[SevenNet-0 (machine-learned potential)] orthorhombic ordered Zr0.5Hf0.5N (Pmma): bulk modulus K = 259 GPa
[PET-OMAD-S (machine-learned potential)] triclinic OsSi4As4 (P1): bulk modulus K = 105 GPa
[PET-OMat-S (machine-learned potential)] hexagonal HgLaSi (P63/mmc): bulk modulus K = 72 GPa
[PBEsol] tetragonal GaHg2CuS4 (I-42m): bulk modulus K = 72 GPa
[PET-OMAD-S (machine-learned potential)] tetragonal ordered ScAl0.5Ga0.5 (P4/mmm): bulk modulus K = 78 GPa
[PBEsol] Na2LiPO4 (I-42m): bulk modulus K = 59 GPa
[PET-MAD-S 1.6 (machine-learned potential)] tetragonal AlMo2 (I4/mmm): bulk modulus K = 174 GPa
[PBEsol] tetragonal In4AgNi (P4/mmm): bulk modulus K = 75 GPa
[PBEsol] tetragonal HfTi4C4 (I4/m): bulk modulus K = 217 GPa
[HSE06] trigonal Mo2B (dimolybdenum boride) (P-31m): bulk modulus K = 280 GPa; vs expt.: Mo2B (I4/mcm): bulk modulus 310 GPa (powder, XRD in a diamond anvil cell to 40 GPa)
[PET-OMAD-S (machine-learned potential)] trigonal Al2SrC2 (P-3m1): bulk modulus K = 115 GPa
[rVV10] monoclinic SiSe2F5 (C2/m): bulk modulus K = 36 GPa
[MACE-MPA-0 (machine-learned potential)] trigonal Al4SrBaO8 (P-31m): bulk modulus K = 94 GPa
[MACE-MPA-0 (machine-learned potential)] rhombohedral GaScCO (R-3m): bulk modulus K = 176 GPa
[PBEsol] triclinic AlGaHgTeSe3 (P1): bulk modulus K = 35 GPa
[PBEsol] tetragonal Mo2CaO4 (I41/amd): bulk modulus K = 157 GPa
[PET-OMAD-S (machine-learned potential)] rhombohedral Sc2Se3 (scandium(III) selenide) (R-3): bulk modulus K = 45 GPa
[SevenNet-0 (machine-learned potential)] tetragonal In2ZnLaMg (I4mm): bulk modulus K = 51 GPa
[PET-MAD-S 1.6 (machine-learned potential)] orthorhombic Ga2In2P3Sb (Amm2): bulk modulus K = 62 GPa
[PET-OMat-S (machine-learned potential)] tetragonal SnHg2GeP4 (I-4): bulk modulus K = 59 GPa
[PBEsol] rhombohedral HgLiSeI (R3m): bulk modulus K = 30 GPa
[MACE-MPA-0 (machine-learned potential)] monoclinic BiLaO2Se (P21/m): bulk modulus K = 70 GPa
[PBEsol] hexagonal WZrN2 (P-6): bulk modulus K = 296 GPa
[MACE-MPA-0 (machine-learned potential)] tetragonal SnCu2SiP4 (I-4): bulk modulus K = 70 GPa